Mn2CoNi [Pmmm], -1.5% biaxial strain in the (001) plane
functional: GGA-PBEsol
lattice constant a: 2.416 Å
b lattice parameter: 3.459 Å
c-axis lattice parameter: 4.955 Å
mass density: 9.124 g/cc
avg. NN distance rNN: 2.416 Å
smallest first-neighbour distance of nickel: 2.416 Å

Ni [Fm-3m]
functional: DFT-LDA
density of states N(E) averaged over approximately EF ± 0.2 eV: 1.674 states/eV per atom
average Fermi velocity: 2.872 10⁵ m/s
degree of spin polarisation around EF: -79.73 %
highest spin moment of any atom: 0.636 μ_B
observed: ordered moment = 0.62 μB (for Ni, neutron scattering)